DFT results

compound, space group, system, method, remark, result, expt.
hafnium titanate, No. 109, +1.2% uniaxial strain along [001], DFT (r2SCAN), -, strain energy per atom 2.037 meV per atom; uniaxial normal stress (compression negative) 4.704 GPa, -
Mg3Y2Lu, No. 123, -, optB88-vdW, doubtful: it includes the strain energy of another functional's geometry, enthalpy of formation -0.1 eV atom⁻¹, -
PdPt2Bi2, No. 166, -2% biaxial strain in the (0001) plane, hybrid DFT (HSE06), without LO-TO splitting, highest Γ-point phonon frequency 159 cm-1, -
Sc2InN3, Immm, -, MS0, -, calculated energy band gap 1.6 eV, -
ScNiGe, P-62m, -, SevenNet-0 (machine-learned potential), -, GH 37.75 GPa; E_Hill 103.3 GPa; single-crystal elastic constant C11 173.3 GPa; single-crystal elastic constant C12 98.10 GPa; single-crystal elastic constant C13 116.7 GPa; single-crystal elastic constant C33 173.7 GPa, -
Sc3HfTi2P6, C2/m, -, PET-OMAD-S (machine-learned potential), -, enthalpy of formation -1.4 eV atom⁻¹, -
TlAsSe2, R3m, -, hybrid DFT (HSE06), -, V/N 26 Å³ per atom, "TlAsSe2 (P21/c): volume = 27.29 Å³/atom (293 K, diffraction)"
Ag2HfSeTe2, No. 36, -, PET-OMat-S (machine-learned potential), -, enthalpy of formation -0.5 eV atom⁻¹, -
CdInSbSe, No. 160, -, r2SCAN+D3(BJ)-ATM, -, V/N 32 Å³ per atom, -
Ba3Sr4O7, No. 71, -1.2% uniaxial strain along [001], DFT (PBEsol), -, V/N 18 Å³ per atom, -
Rb2HgZnF6, Fm-3m, -, DFT (PBEsol), -, V/N 16 Å³ per atom, -
Be3CdZn3S7, No. 160, -, DFT (r2SCAN), -, lowest optical phonon frequency at Γ (imaginary shown as negative) 35.00 cm-1; mean κ_lat (T = 300 K) 11.52 W/(m K); 300 K lattice thermal conductivity (LTC) transverse to the c axis 14.03 W/(m K); c-axis lattice thermal conductivity at 300 K 6.499 W/(m K); isotropic average of the lattice thermal conductivity tensor at 300 K in the absence of isotopic disorder 12.16 W/(m K), -
GaAl4N2P3, I-4m2, -1.6% biaxial strain in the (001) plane, PET-OMat-S (machine-learned potential), -, lowest optical phonon frequency at Γ (imaginary shown as negative) 88.28 cm-1, -
MoFe5, No. 12, -, DFT (LDA), -, density of electronic states g(E) within roughly 0.2 eV on either side of the Fermi level 0.938 states/eV per atom; spin polarisation near the Fermi level 7.64 %; largest atomic spin magnetic moment 2.123 μB, -
epsilon-molybdenum trioxide, -, +1.5% uniaxial strain along [001], rVV10, -, V/N 13 Å³ per atom, unstrained MoO3 (Pnma): volume = 12.69 Å³/atom (diffraction)
LaMo2Ga2C, No. 123, -, DFT (r2SCAN), -, lowest optical phonon frequency at Γ (imaginary shown as negative) 125.8 cm-1, -